Computed values

Compound & Symmetry & System & expt. & Theory & Remark & Result \\
\hline
MgO & Fm-3m & -2.4% biaxial strain in the (001) plane & unstrained MgO (Fm-3m): density = 3.584 g/cm³ (X-ray diffraction) & DFT-PBE & - & density 3.607 g/cm³; mean distance to the nearest neighbour 2.072 Å; shortest distance from Mg to its first shell of neighbours 2.072 Å; longest distance from Mg to its first shell of neighbours 2.160 Å; strain normal to the (001) plane 1.712 % \\
Al$_7$Ge$_2$Si$_7$ & P3m1 & with the lattice vectors of Sn$_7$Ge$_2$Si$_7$ & - & DFT-PBEsol & - & density of states within about 0.4 eV of the Fermi level 0.508 states/eV per atom \\
Li$_5$PS$_4$Cl$_2$ & Amm2 & - & - & DFT-PBE & - & energy of formation -1.24 eV/atom \\
Si$_4$CGe$_3$ & Amm2 & uniaxial [100] strain of -1.5% & - & GFN1-xTB (tight binding) & - & volume 19.5 Å³/atom \\
Pb$_3$Eu & P4/mmm & - & - & DFT-PBEsol & - & largest spin moment on one atom 6.806 μB \\
Ru$_2$SrBaO$_6$ & Amm2 & (001) plane strained biaxially by +2.4%, remaining dimensions unchanged & - & DFT-PBEsol & - & mean distance to the nearest neighbour 2.134 Å; shortest distance from Sr to its first shell of neighbours 2.556 Å; longest distance from Sr to its first shell of neighbours 2.665 Å \\
lithium orthothiophosphate & Pmn2$_1$ & - & - & DFT (r2SCAN) & - & mean electron mass 0.85 m_e \\
MoSeTe & - & ultrathin sheet, uniaxial strain ε$_{yy}$ = -0.75%, y in-plane and ⊥ shortest lattice vector & - & revPBE & doubtful & electron affinity 4.15 eV \\
SC16 cuprous bromide & - & at p = 4 GPa & CuBr (F-43m) at ambient pressure: highest zone-centre phonon = 135 cm⁻¹ (77 K, inelastic neutron scattering) & DFT-PBE & without LO-TO splitting & top optical phonon 213 cm-1 \\
KPCO & R3m & - & - & SevenNet-0 (machine-learned potential) & - & energy of formation -0.67 eV/atom \\
SnTiS$_4$ & P2/m & - & - & DFT-PBE & - & density of states within about 0.2 eV of the Fermi level 0.168 states/eV per atom \\
Al$_2$In$_3$P$_5$ & R3m & uniaxial [0001] strain of +1.6% & - & DFT-PBEsol & - & energy relative to the unstrained cell 2.243 meV/atom; uniaxial stress, positive in tension 1.950 GPa \\
potassium chloride & - & with the lattice vectors of RbCl & unstrained KCl (NaCl structure, Fm-3m): static permittivity = 4.86 (300 K, 500 Hz to 20 MHz) & r2SCAN+D4 & - & static permittivity 6.8 \\
SnHfO$_4$ & Cmmm & -0.8% (010) biaxial strain & - & DFT-PBEsol & - & longest distance from Sn to its first shell of neighbours 2.076 Å; strain normal to the (010) plane 0.257 % \\
alpha-quartz SiO2 & P3221 & -0.75% biaxial strain in the (11-20) plane & - & DFT-PBEsol & doubtful & hole mass (harmonic mean over directions) 3.185 m_e \\
stannous bromide & - & ultrathin sheet & - & MS2 & - & ionization energy 6.47 eV \\
HfGeSi$_4$O$_{12}$ & C2 & at p = 9 GPa & - & DFT-PBEsol & - & mean electron mass 0.55 m_e \\
VMo$_2$SnS$_8$ & P-6m2 & - & - & PBE+D3(BJ) & - & net moment 0.07 μB/atom \\
monoclinic Ge3SSeTe & Cm, No. 8 & shear strain of +2.25% between the [010] and [001] directions & - & DFT-PBE & - & energy relative to the unstrained cell 1.700 meV/atom; shear stress 0.991 GPa \\
CoAg & P4/nmm & - & - & DFT-PBE & - & Drude plasma energy (in the basal plane) 6.529 eV; Drude plasma energy (along c) 5.319 eV; resistivity times mean free path, ρλ (mean over directions) 8.465 10⁻¹⁶ Ω m²; resistivity times mean free path, ρλ (in the basal plane) 7.010 10⁻¹⁶ Ω m²; resistivity times mean free path, ρλ (along c) 14.47 10⁻¹⁶ Ω m²; Poisson's ratio (Hill average) 0.336 \\
GdRu$_2$Fe$_2$Ge$_2$ & Pnnm & - & - & PBE+U & - & volume 15.6 Å³/atom \\
TaNb$_2$VO$_8$ & P2/m & uniaxial [100] strain of -2% & - & BLYP & doubtful & net moment 0.20 μB/atom \\
Sb2Te3 & - & sheet & - & HSE06@PBE & - & electron affinity 3.81 eV \\
RuNi2Si6 & P-3m1 & +2.4% biaxial strain in the (0001) plane & - & DFT-PBE & - & density of states within about 0.2 eV of the Fermi level 0.281 states/eV per atom \\